DFT results

With DFT-PBE, we obtain for In3GaTe4 (I422) (+1% biaxial strain in the (001) plane) a calculated E<sub>g</sub>^dir of 0.250 eV.

With HSE03, we obtain for BN (Fmm2) (+1.5% biaxial strain in the (010) plane) a calculated E<sub>g</sub>^dir of 5.526 eV. In the lab, BN (hexagonal (layered), P63/mmc) shows a smallest direct gap of 6.42 eV (film, 300 K, photocurrent excitation spectroscopy).

With hybrid DFT (HSE06), we obtain for ordered InTe<sub>0.25</sub>Se<sub>0.25</sub>S<sub>0.5</sub> (P3m1) a calculated E<sub>g</sub>^dir of 0.963 eV.

Calculations on ordered Sr<sub>0.5</sub>Ca<sub>0.5</sub>Zr<sub>0.5</sub>Ti<sub>0.5</sub>O<sub>3</sub> (I-4) (+2% uniaxial deformation along [100]) with DFT (r2SCAN) yield a calculated E<sub>g</sub>^dir of 3.349 eV.

With HSE06@PBE, we obtain for ordered Ge<sub>0.5</sub>Si<sub>2.5</sub>N<sub>4</sub> (I-4) (+1.5% isotropic strain within the (100) plane) a calculated E<sub>g</sub>^dir of 5.046 eV.

With PBE0, we obtain for Ag<sub>3</sub>RbO<sub>2</sub> (P-3m1) a calculated E<sub>g</sub>^dir of 3.285 eV.

Calculations on ordered MoSe<sub>0.5</sub>Te<sub>1.5</sub> (P3m1) with PBE0@PBE yield a calculated E<sub>g</sub>^dir of 2.032 eV.

Calculations on Zr<sub>2</sub>PbBaO<sub>6</sub> (Pmm2) with DFT (r2SCAN) yield a calculated E<sub>g</sub>^dir of 4.025 eV.